AlN(10-10), with one OH on each top Al and one H on each top N, after replacing 2.2 OH per nm² by Cl, reaction OH(surface) + HCl(g) → Cl(surface) + H2O(g), 0.93 nm^2 surface supercell | r2SCAN+rVV10 (remark: not checked against measurements; the starting surface has a lower form) | mean energy change of the reaction on going from zero to this coverage: -0.17 eV | mean energy of reaction for raising the coverage from 1.1 per nm² to this value: -0.14 eV
gas-phase reaction SeFCl → SeCl + F | a collision-limit estimate on CCSD(T)//PBE0-D3(BJ) (remark: not checked against measurements) | common logarithm of an upper bound on the high-pressure-limit rate constant in s⁻¹ at 200 °C: -19.2 | common logarithm of an upper bound on the high-pressure-limit rate constant in s⁻¹ at 300 °C: -13.1 | common logarithm of an upper bound on the high-pressure-limit rate constant in s⁻¹ at 400 °C: -8.8
gaseous Zr(OMe)4, name: tetramethoxozirconium | r2SCAN-D4//ωB97X-D3(BJ) (remark: not checked against measurements) | IP_vert: 8.56 eV | adiabatic ionization energy (AIE): 8.66 eV
wurtzite AlN with Zn on 8.33% of the cation sites and Ti on 8.33% of the cation sites, (0001) film at -1% biaxial strain, one quasi-random Al40Zn4Ti4N48 cell, single domain | r2SCAN (remark: not checked against measurements) | piezoelectric coefficient e33: 1.45 C/m2 | piezoelectric coefficient e31: -0.63 C/m2 | piezoelectric coefficient e15: -0.32 C/m2 | effective piezoelectric stress coefficient e31,f of a clamped film: -1.10 C/m2
intermetallic LiRhAl2 [Fm-3m] | HSE06 (remark: not checked against measurements) | ρ₀λ figure of merit in the constant-mean-free-path approximation: 8.34 ×10⁻¹⁶ Ω m²
bare Ru(0001), reaction Ru(EtCp)2 → C14H17Ru* + H* (by C-H scission; Ru(EtCp)2 = bis(ethylcyclopentadienyl)ruthenium) at a full inhibitor layer of thiophene (bound by thiophene → C4H4S*; 2.5 per nm²), less one molecule per cell,, 1.57 nm² cell, gas at 10 Pa | transition-state theory on optB88-vdW//r2SCAN+rVV10 (remark: not checked against measurements; an unconfirmed saddle; assumes that the H is carried off; with estimated vibrations) | log10(r_net / s⁻¹) per site at 150 °C, competing reactions neglected: 4.1 | log10(r_net / s⁻¹) per site at 250 °C, competing reactions neglected: 3.6 | log10(r_net / s⁻¹) per site at 350 °C, competing reactions neglected: 2.9
amorphous mixed oxide of indium, gallium and zinc in the atomic proportions 5:1:3, In atom (bonded to 5 O; to 6 O without the defect; 3.02 Å from the defect) at an O vacancy (charge 0; the missing O was bonded to 2 In, 1 Ga and 1 Zn; nearest metals Ga at 1.7 Å, Zn at 1.7 Å, In at 2.5 Å, In at 3.0 Å and Ga at 3.5 Å) | HSE06 on r2SCAN geometries (remark: such values missed their lab check, which had only other elements; a learned potential made the glass) | ¹¹⁵In NMR quadrupolar coupling parameter C_Q: 410 MHz
free pair of neutral boron and silicon atoms, lowest electronic state found, relative to the separated-atom limit | scalar-relativistic MP2 (remark: not checked against measurements; less sure, as one determinant describes the pair poorly) | two-body interaction energy at 1.4 Å separation: 1.596 eV
diamond-cubic Ge, Ni at an interstitial site, ground-state configuration in each charge state | HSE06 | Ω_rel at q = 0: 6.8 Å^3 | slope of the defect formation energy versus biaxial strain in the (001) plane (tensile positive) for charge state 0: -40 meV/% | lowest slope of formation energy vs. tensile strain among defect orientations, uniaxial stress along [110], charge 0: -28 meV/% | rate of change of the formation energy with uniaxial-stress tensile strain along [110], q = 0, highest value over orientations: -11 meV/%
H/Si0.5Ge0.5(100)-(2×1) with two H per dimer, one on each atom, Cl atom (in Cl3Hf; bonded to Hf; one of 3 alike) of the adsorbed product of the step Si-H* + HfCl4 → Si-HfCl3* + HCl, 0.82 nm⁻² coverage | r2SCAN ΔSCF on r2SCAN+rVV10 geometries (remark: its lab check passed, but had no case like this; one random arrangement of the alloy; the product may have lower forms) | binding energy E_b of the chlorine 2p3/2 level with respect to the vacuum level of the surface without adsorbates (calibrated to one measured line): 204.32 eV
bare Cu(100) surface, ordered monolayer of the thiol C10H5F17S (R-SH → RS* + ½ H2, R = 1H,1H,2H,2H-perfluorodecyl), 3.16 molecules/nm², 1 per cell | BEEF-vdW on rev-vdW-DF2 geometries (remark: not checked against measurements) | bare-substrate work function: 4.73 eV
(110) surface of molybdenum with a 2×1 superstructure of oxygen in threefold hollows at half-monolayer coverage, surface Mo atom (bonded to O and 10 Mo, and to 2 C of the adsorbate; 1.1 Å below the adsorbate-free surface's top heavy atom; one of 2 alike) beside intact adsorbed 3-hexyne, 0.89 nm⁻² coverage | r2SCAN on r2SCAN+rVV10 geometries (remark: a bond of the surface opens) | ground-state q_Bader(Mo): 0.58 e | Q_Bader of Mo (final state, incl. core-hole charge): 0.11 e | initial-state ΔBE(Mo 3d5/2) range across like atoms (max − min): 0.09 eV
Mg→Al substitution (Mg in place of Al) at the Σ3 (112)[1-10] symmetric tilt GB in CsCl-structure NiAl, 0.80 nm² per solute atom | RPBE (remark: not checked against measurements) | ΔE_seg for the lowest-energy segregation site, bulk NiAl substitutional reference (negative = attractive): -0.08 eV
underdense amorphous InGaZnO4 of density 4.75 g/cm³, O atom (bonded to 2 In and 1 Ga; to 1 In, 1 Ga and 1 Zn without the defect; 3.49 Å from the defect) at interstitial H (charge +1; as a hydroxyl; nearest metals Ga at 2.5 Å, Ga at 2.7 Å, In at 2.8 Å, Ga at 3.3 Å and Ga at 3.9 Å) | r2SCAN (remark: not checked against measurements; a learned potential made the glass; includes a lasting rearrangement of the glass; without the cell's charged background, about 0.2 eV higher per unit of positive charge; with the core hole its sign may differ) | initial-state O 1s core-level binding energy shift relative to the O average in the defect-free film: -0.04 eV | O 1s BE shift (initial state only, same atom, defective minus pristine): -0.04 eV
unsupported (100) nanosheet comprising 6 cationic layers of m-ZrO2 (P21/c), replacement of 3 O by 2 N at an areal density of 1 per 28 Å² on each face | r2SCAN+rVV10 (remark: not checked against measurements) | cation interlayer relaxation Δd_1,2 vs. bulk (counted from the surface inward, top and bottom averaged): -8.3 % | cation interlayer relaxation Δd_2,3 vs. bulk (counted from the surface inward, top and bottom averaged): 0.2 % | cation interlayer relaxation Δd_3,4 vs. bulk (counted from the surface inward, top and bottom averaged): -0.3 %
Ge1 Sb3 Zr5 [P63/mcm], geometry optimized at the r²SCAN level | LAK + Boltzmann transport with a constant mean free path (remark: the same calculation in r2SCAN missed its lab check) | n_H(295 K) from the magnitude of the mean Hall coefficient: 0.472 ×10²² cm⁻³ | μ_Hall/ℓ (T = 295 K, MFP ℓ in nm): 5.17 cm²/(V s)
Se-substitutional Ge in freestanding ML 2H-MoSe2 | HSE06 | stable charge state, max.: 0.00 e | lowest stable charge state: -1 e
HfF4(100) with one added HfF4 unit, reaction Hf* + F* + CH4(g) → Hf(CH3)* + HF(g) at the added Hf atom (originally bonded to 6 F), 1.52 nm^2 surface supercell | rev-vdW-DF2//r2SCAN+rVV10 (remark: not checked against measurements) | reaction energy of ligand uptake: 2.32 eV
β-ZrF4(100) with one added ZrF4 unit, reaction Zr(NMe2)* + F* + Ga(NMe2)3(g) → Zr(NMe2)2* + GaF(NMe2)2(g) at the added Zr atom (originally bonded to 6 F), 1.54 nm² cell | rev-vdW-DF2//r2SCAN+rVV10 (remark: not checked against measurements; a state may be metastable) | reaction energy of ligand uptake: 0.29 eV
a Si vacancy near the interface of Si3N4 on Si(001), 1.1 Å into the Si from interface 2, at a site bonded to 2 N + 2 Si | HSE06 (remark: one site in one model) | total spin magnetization in charge state -2: 0.00 μB | minimum N-Si distance across the vacancy (q = -2): 1.81 Å
scandium arsenide (Sc3As2) [Pnma], lattice parameters b < a < c | r2SCAN | unit cell dimension a: 7.143 Å | lattice parameter b: 3.879 Å | unit-cell parameter c: 14.764 Å; vs experiment: a = 7.142, b = 3.87, c = 14.707 Å (cell quoted from ICSD 611359, on the paper's own axes)
4H-SiC [P63mc], Ge on C's site, on the 2b site with 4 Si neighbours at a mean 1.88 Å | r2SCAN with HSE06 band edges | zero-phonon line energy E_ZPL for capture of an electron by the defect with charge +1: 2.49 eV | structural relaxation energy after a defect of charge +1 captures an electron: 0.28 eV | mean phonon energy E_ph for capture of an electron by the +1 charge state: 87 meV | Huang–Rhys factor (lower bound) for electron capture in the +1 charge state: 3.2 | classical barrier height E_b for radiationless electron capture at defect charge +1: 4.46 eV | full width at half maximum of the emission band at 300 K for electron capture at charge +1: 0.38 eV
gaseous TaCl3I⁺, singlet, cation of: trichloroiodotantalum | ωB97X-D3(BJ) | stockholder (Hirshfeld) charge on Ta: 0.66 e | q_Hirshfeld per Cl atom: 0.04 e | stockholder (Hirshfeld) charge on I: 0.21 e
monoclinic P21/c ZrO2 with 6.25% cation-site Er doping and 1.56% of O sites vacant for charge compensation, fully relaxed, single Zr30Er2O63 SQS | PBEsol (remark: not checked against measurements) | average high-frequency dielectric constant ε_∞: 5.20